Computed values

| Formula | Space group | Case | Functional | Result | observed |
|---|---|---|---|---|---|
| VSi5C6 | P-4m2 | - | PBEsol | lattice constant a 3.096 Å; c-axis length 13.22 Å; density 3.452 g/cm3; nearest-neighbor distance averaged over all atoms 1.893 Å; min. C–1NN distance 1.884 Å; first-shell C bond distance (max.) 1.936 Å | - |
| LaAgTi2O6 | P4/mmm | - | PBE | lattice constant a 3.894 Å; c-axis length 7.908 Å; density 6.074 g/cm3; nearest-neighbor distance averaged over all atoms 2.103 Å | - |
| Sc3In2N5 | I4/mmm | - | PBEsol | lattice constant a 3.213 Å; c-axis length 22.79 Å; density 6.133 g/cm3; nearest-neighbor distance averaged over all atoms 2.232 Å; min. Sc–1NN distance 2.185 Å; first-shell Sc bond distance (max.) 2.294 Å | - |
| Cu4TiS4 | I-42m | -1.5% (001) biaxial strain | PBEsol | lattice constant a 5.277 Å; c-axis length 10.65 Å; density 4.819 g/cm3; nearest-neighbor distance averaged over all atoms 2.281 Å; min. Ti–1NN distance 2.282 Å; first-shell Ti bond distance (max.) 2.282 Å | - |
| Fe3TlSn | Pnma | - | PBE | lattice constant a 7.317 Å; unit-cell parameter b 5.382 Å; c-axis length 8.424 Å | - |
| SnGe4Si | Imm2 | -2% (001) biaxial strain | PBEsol | lattice constant a 4.006 Å; unit-cell parameter b 4.022 Å; c-axis length 17.62 Å; density 5.117 g/cm3; nearest-neighbor distance averaged over all atoms 2.459 Å; min. Si–1NN distance 2.420 Å | - |
| SnSbF | P-6m2 | external pressure of 4 GPa | PBE+D3(BJ) | lattice constant a 4.471 Å; c-axis length 3.359 Å; density 7.411 g/cm3; nearest-neighbor distance averaged over all atoms 2.747 Å; min. F–1NN distance 2.581 Å; first-shell F bond distance (max.) 2.581 Å | - |
| CrMn2As3 | Pm | - | PBE | lattice constant a 5.565 Å; unit-cell parameter b 3.446 Å; c-axis length 18.27 Å; conventional unit-cell parameter β 90.10 ° | - |
| corundum-type In2O3 | R-3c | -0.8% (0001) biaxial strain | PBEsol | lattice constant a 5.474 Å; c-axis length 14.68 Å; density 7.262 g/cm3; nearest-neighbor distance averaged over all atoms 2.126 Å; min. O–1NN distance 2.126 Å; first-shell O bond distance (max.) 2.254 Å | unstrained In2O3 (rhombohedral, R-3c): density = 7.31 g/cm³ (calculated from the unit cell); unstrained In2O3 (α, corundum, R-3c): a = 5.487, c = 14.51 Å |
| CaCo2B2O6 | I4cm | - | PBE+U | lattice constant a 8.967 Å; c-axis length 6.089 Å | - |
| GdPd | Cmcm | under uniaxial strain of -1% in the [010] direction | PBEsol | lattice constant a 3.740 Å; unit-cell parameter b 10.41 Å; c-axis length 4.521 Å; density 9.949 g/cm3; nearest-neighbor distance averaged over all atoms 2.879 Å; min. Gd–1NN distance 2.884 Å | GdPd (Cmcm): a = 3.736, b = 10.55, c = 4.548 Å (diffraction, on the paper's own axes) |
| InAlSb2 | P3m1 | +1.5% uniaxial strain along [11-20] | r2SCAN | lattice constant a 4.486 Å; c-axis length 7.385 Å; density 4.922 g/cm3; nearest-neighbor distance averaged over all atoms 2.720 Å; min. Sb–1NN distance 2.682 Å; first-shell Sb bond distance (max.) 2.841 Å | - |
| Hf4CP4 | I4/mmm | -1.2% (001) biaxial strain | PBEsol | lattice constant a 4.500 Å; c-axis length 20.54 Å; density 6.788 g/cm3; nearest-neighbor distance averaged over all atoms 2.416 Å; min. Hf–1NN distance 2.250 Å; first-shell Hf bond distance (max.) 2.519 Å | - |
| MoCoAl10 | R-3 | - | PBEsol | lattice constant a 4.882 Å; c-axis length 25.91 Å; density 3.955 g/cm3; nearest-neighbor distance averaged over all atoms 2.665 Å | - |
| SnSi7C8 | P3m1 | under uniaxial strain of -2% in the [0001] direction | PBEsol | lattice constant a 3.144 Å; c-axis length 20.22 Å; density 3.947 g/cm3; nearest-neighbor distance averaged over all atoms 1.875 Å; min. Si–1NN distance 1.828 Å; first-shell Si bond distance (max.) 1.911 Å | - |
| In4Se3S | P3m1 | +1.5% biaxial strain in the (0001) plane | PBE+D3(BJ) | lattice constant a 4.043 Å; c-axis length 16.39 Å; density 5.215 g/cm3; nearest-neighbor distance averaged over all atoms 2.637 Å; min. Se–1NN distance 2.657 Å; first-shell Se bond distance (max.) 2.660 Å | - |
| TiMoSe4 | P-6m2 | -1% uniaxial strain along [0001] | PBE+D3(BJ) | lattice constant a 3.358 Å; c-axis length 12.35 Å; density 6.334 g/cm3; nearest-neighbor distance averaged over all atoms 2.538 Å; min. Ti–1NN distance 2.536 Å; first-shell Ti bond distance (max.) 2.536 Å | - |
| CdZnO2 | R3m | under uniaxial strain of +2% in the [0001] direction | PBE | lattice constant a 3.403 Å; c-axis length 17.57 Å; density 5.930 g/cm3; nearest-neighbor distance averaged over all atoms 2.056 Å; min. Zn–1NN distance 1.976 Å; first-shell Zn bond distance (max.) 2.069 Å | - |
| orthorhombic SnSe | Pnma | under uniaxial strain of +2.25% in the [010] direction | rev-vdW-DF2 | lattice constant a 11.73 Å; unit-cell parameter b 4.300 Å; c-axis length 4.362 Å; density 5.965 g/cm3; nearest-neighbor distance averaged over all atoms 2.767 Å; min. Se–1NN distance 2.767 Å | SnSe (low-temperature orthorhombic, Pnma): a = 11.53 Å (Pnma setting, powder XRD, on the paper's own axes); unstrained SnSe (orthorhombic distorted rock salt, Pnma): density = 6.18 g/cm³ (300 K) |
| AlVC2 | P3m1 | -2% uniaxial strain along [0001] | PBEsol | lattice constant a 3.361 Å; c-axis length 12.66 Å; density 4.101 g/cm3; nearest-neighbor distance averaged over all atoms 1.963 Å; min. C–1NN distance 1.884 Å; first-shell C bond distance (max.) 2.116 Å | - |
| W2S3Se | P3m1 | - | PBE+D3(BJ) | lattice constant a 3.184 Å; c-axis length 12.29 Å; density 8.353 g/cm3; nearest-neighbor distance averaged over all atoms 2.430 Å | - |
| β-ZrSi | - | -0.75% (010) biaxial strain | PBE | lattice constant a 3.747 Å; unit-cell parameter b 9.989 Å; c-axis length 3.737 Å; density 5.666 g/cm3; nearest-neighbor distance averaged over all atoms 2.585 Å; min. Zr–1NN distance 2.729 Å | ZrSi (Cmcm): a = 3.764, b = 9.917, c = 3.748 Å (diffraction, on the paper's own axes); unstrained ZrSi (B27 orthorhombic, Pnma): density = 5.56 g/cm³ |
| SrBa2F6 | P-3m1 | - | PBEsol | lattice constant a 4.257 Å; c-axis length 10.41 Å; density 4.841 g/cm3; nearest-neighbor distance averaged over all atoms 2.560 Å; min. F–1NN distance 2.464 Å; first-shell F bond distance (max.) 3.082 Å | - |
| MnFe2Ni3 | C2/m | under uniaxial strain of -1% in the [100] direction | PBEsol | lattice constant a 12.67 Å; unit-cell parameter b 2.461 Å; c-axis length 4.301 Å; density 8.958 g/cm3; nearest-neighbor distance averaged over all atoms 2.442 Å; min. Ni–1NN distance 2.441 Å | - |
| Cs2Ni2Ge2O7 | P-31m | - | PBE+U | lattice constant a 5.452 Å; c-axis length 6.999 Å | - |
| Tb2Ni17Si8P | Fmmm | - | PBE | lattice constant a 10.76 Å; unit-cell parameter b 11.22 Å; c-axis length 11.44 Å | - |
| GaInO3 | R3c | +3% (0001) biaxial strain | PBE | lattice constant a 5.490 Å; c-axis length 13.73 Å; density 6.467 g/cm3; nearest-neighbor distance averaged over all atoms 2.029 Å; min. Ga–1NN distance 1.991 Å; first-shell Ga bond distance (max.) 2.190 Å | - |
| Ti2CN | P4/mmm | +1% (001) biaxial strain | PBEsol | lattice constant a 3.033 Å; c-axis length 4.234 Å; density 5.192 g/cm3; nearest-neighbor distance averaged over all atoms 2.117 Å; min. N–1NN distance 2.117 Å; first-shell N bond distance (max.) 2.144 Å | - |
| Pb3S2Te | I4/mmm | -0.5% uniaxial strain along [001] | LDA | lattice constant a 4.283 Å; c-axis length 17.93 Å; density 8.210 g/cm3; nearest-neighbor distance averaged over all atoms 2.906 Å; min. Pb–1NN distance 2.858 Å; first-shell Pb bond distance (max.) 3.134 Å | - |
| Al4SbAs3 | P-43m | - | PBE | lattice constant a 5.859 Å; density 3.752 g/cm3; nearest-neighbor distance averaged over all atoms 2.523 Å; min. Sb–1NN distance 2.629 Å; first-shell Sb bond distance (max.) 2.629 Å | - |
| MgSnZn2O4 | P-42m | under uniaxial strain of -1.6% in the [001] direction | PBE | lattice constant a 4.889 Å; c-axis length 4.675 Å; density 5.019 g/cm3; nearest-neighbor distance averaged over all atoms 2.056 Å; min. Mg–1NN distance 2.021 Å; first-shell Mg bond distance (max.) 2.021 Å | - |
| GeSi2 | Cm | -0.75% (001) biaxial strain | PBEsol | lattice constant a 20.24 Å; unit-cell parameter b 3.873 Å; c-axis length 6.777 Å; density 3.430 g/cm3; nearest-neighbor distance averaged over all atoms 2.365 Å; min. Ge–1NN distance 2.383 Å | - |